Calculations on KGaBr6 (P1) (-1% uniaxial strain along [001]) with HSE06 yield a computed band-gap energy of 3.39 eV.
With PBEsol, we obtain for IrMn8 (#139) (on the lattice of IrNi8) an arithmetic mean of the Voigt and Reuss shear moduli of 156.0 GPa, an E_VRH of 400.9 GPa, an elastic stiffness coefficient c11 of 557.1 GPa, an elastic stiffness coefficient c12 of 140.8 GPa, an elastic stiffness coefficient c13 of 236.2 GPa and an elastic stiffness coefficient c33 of 451.7 GPa.
With LDA, we obtain for ScAlO3 (scandium aluminate) (#194) a volume per atom of 10.8 A^3/atom. In experiments on ScAlO3 (Pnma), the volume is 9.30 Å³/atom (293 K, diffraction).
Calculations on Cd2In3MnS8 (#166) with SevenNet-l3i5 (machine-learned potential) (remark: without LO-TO splitting) yield a maximum zone-center phonon frequency (no LO-TO splitting) of 331 cm⁻¹.
Calculations on Cl6MnSn (#149) (on the lattice of MgSnCl6) with HSE06 yield a computed band-gap energy of 2.22 eV.
Calculations on P4Sn3 (#215) (+1.6% biaxial strain in the (111) plane) with LDA yield a hole effective mass mh* harmonically averaged over directions of 0.381 mₑ, a median photon energy of the optical transitions of 2.977 eV, a strain energy of 3.996 meV/atom and an average in-plane stress (σxx + σyy)/2 (tensile > 0) of 1.641 GPa.
With PET-OMat-S (machine-learned potential), we obtain for Hf2NbTl (Cmcm) an arithmetic mean of the Voigt and Reuss shear moduli of 41.55 GPa, an E_VRH of 110.8 GPa, a Poisson's ratio (Voigt–Reuss–Hill average) of 0.333, a vL (polycrystal) of 3.593 km s⁻¹, a polycrystalline shear wave velocity of 1.796 km s⁻¹ and a Debye temperature (elastic) of 217.1 K.
With HSE06, we obtain for CrTe2 (chromium ditelluride) (#12) (spins up-up-down) a total magnetic moment per atom of 0.28 Bohr magnetons per atom. In the lab, CrTe2 (P-3m1) shows a saturation moment per atom of 0.7 μB (magnetisation).